Calculated properties

Measurements on Au4Mn (I4/m) find an ordered moment of 4.15 μB (for Mn) and a saturation moment per atom of 0.83 μB (macroscopic magnetization). We ran DFT (PBE) on tetragonal Au4Mn (I4/m) and found that its highest magnetic moment on any atom is 4.04 μB, its magnetization is 0.56 T, its spin polarization ratio at the Fermi energy (absolute value) is 11 % and its magnetic energy difference ΔE = E_other − E_FM (lowest-energy other order) is 78 meV per magnetic atom. We ran r2SCAN meta-GGA on cubic Mo2HgF6 (Fm-3m) and found that its average volume per atom is 16.0 A^3/atom. We ran the learned potential PET-OMATPES, at its own relaxed structure and not DFT's on monoclinic Mn3Cu4O8 (P2/m) and found that its volume after relaxation with a machine learning potential is 12.26 A^3/atom, its ML-potential energy of formation for structures optimised with the same potential is -1.405 eV/atom and its MLIP energy above competing phases (MLIP-relaxed structures) is 26 meV per atom. When orthorhombic LiCN (Pmmn) is calculated with HSE06 hybrid DFT, the calculated energy gap is 5.82 eV. Experiment gives LiBO2 (P21/c) an optical gap of 7.56 eV (vacuum-UV transmission cutoff). When LiBO2 (P21/c) is calculated with HSE06 hybrid DFT, the calculated energy gap is 7.46 eV. We ran r²SCAN+rVV10 on rhombohedral Cu3S8 (R-3) and found that its average volume per atom is 17.0 A^3/atom. In the lab, Mn2O3 (Ia-3) shows a cohesive energy of 2267.9 kJ/mol (enthalpy of atomisation at 298 K). In the lab, Mn2O3 (phase not stated) shows a density of 4.89 g/cm³ (298 K). When CaIrO3-type Mn2O3 is calculated with r2SCAN meta-GGA, the D_calc is 5.61 g/cm³, the energy above the lowest-energy combination of other phases is 92 meV per atom and the energy of cohesion is 4.98 eV/atom. We ran r²SCAN+U on monoclinic Co3NiZnO8 (Cm) and found that its average volume per atom is 10.0 A^3/atom. When rhombohedral CoB9N9 (R3m) is calculated with r2SCAN meta-GGA, the ΔE_f is -1.10 eV/atom. When NbI3 (C2/m) is calculated with r²SCAN+D4 (remark: the magnetic order is undecided), the magnetic moment per atom is 0.25 Bohr magnetons per atom. When Ag3PSe4 (I-4) is calculated with vdW-DF-cx, the magnetic moment per atom is 0.00 Bohr magnetons per atom. When VNiP (Pnma) is calculated with r2SCAN meta-GGA, the ΔE_f is -0.83 eV/atom. When monoclinic SrBF5 (P21) is calculated with r2SCAN meta-GGA, the average volume per atom is 15.3 A^3/atom. In the lab, HgO (Pnma) shows a formation enthalpy of -90.8 kJ/mol (298 K). When tetragonal HgO (I4/m) is calculated with r²SCAN+rVV10, the ΔE_f is -0.35 eV/atom. We ran r²SCAN+U on orthorhombic FeKO2 (Pbca) and found that its D_calc is 3.37 g/cm³ and its energy above the lowest-energy combination of other phases is -57 meV per atom. We ran r2SCAN meta-GGA on hexagonal IrGe (P63/mmc) and found that its magnetic moment per atom is 0.00 Bohr magnetons per atom. When tetragonal Ti2ON (P4/mmm) is calculated with DFT (PBE), the average volume per atom is 9.7 A^3/atom. We ran DFT (PBE) on tetragonal PdW3Ta5S (P4/nmm) and found that its ΔE_f is -0.29 eV/atom. When KTlAl2Se4 (I422) is calculated with r2SCAN meta-GGA, the electronic contribution to the dielectric constant from r2SCAN is 5.95. We ran r2SCAN meta-GGA on orthorhombic Cr2MnS4 (Imma) and found that its D_calc is 3.89 g/cm³, its energy above the lowest-energy combination of other phases is 68 meV per atom, its energy of cohesion is 4.19 eV/atom and its DOS at E_F is 0.01 per eV per atom. We ran DFT (PBE) on rhombohedral ZrBr (R-3m) and found that its magnetic moment per atom is 0.00 Bohr magnetons per atom. We ran r2SCAN meta-GGA on tetragonal NiKAs (P4/nmm) and found that its calculated energy gap is 0.00 eV. Experimentally, AlYSi (Cmcm) has a volume of 19.57 Å³/atom (diffraction). When hexagonal AlYSi (P-62m) is calculated with r2SCAN meta-GGA, the average volume per atom is 19.5 A^3/atom. When cubic FeCs2Cl6 (Fm-3m) is calculated with r²SCAN+U, the ΔE_f is -1.50 eV/atom. When rhombohedral ordered In0.5Al0.5Sb (R3m) is calculated with r2SCAN meta-GGA, the magnetic moment per atom is 0.00 Bohr magnetons per atom. We ran G0W0@r²SCAN on rhombohedral Mo3Al2O12 (R-3c) and found that its calculated difference between the direct and fundamental G0W0 band gaps without excitonic effects is 0.04 eV. When monoclinic LuLaF6 (C2) is calculated with r2SCAN meta-GGA, the average volume per atom is 12.3 A^3/atom. When tetragonal MnLiAs (P4/nmm) (transition: Néel) is calculated with r²SCAN+rVV10 fit to orders, mean field, the T_N^MF (total-energy mapping) is 1361 K. We ran r2SCAN meta-GGA on monoclinic K2C2O5 (C2) and found that its D_calc is 2.35 g/cm³ and its energy of cohesion is 5.20 eV/atom. We ran r2SCAN meta-GGA on orthorhombic NpCdO4 (Cmmm) and found that its calculated direct gap E_g^dir is 1.47 eV. We ran r²SCAN+rVV10 on orthorhombic IrTeBr (Pmn21) and found that its calculated energy gap is 0.00 eV. We ran HSE06 hybrid DFT on monoclinic Sc2Cs3Sb3 (C2/m) and found that its calculated energy gap is 1.46 eV.